Within SCAN, cadmium thiogallate (Ga2CdS4) is found to have an effective mass of electrons of 0.23 m_0. Experiment gives Ga2CdS4 (I-4) an electron mass of 0.19 m_e (single crystal, in the basal plane, 10 K, analysis of measured exciton spectra).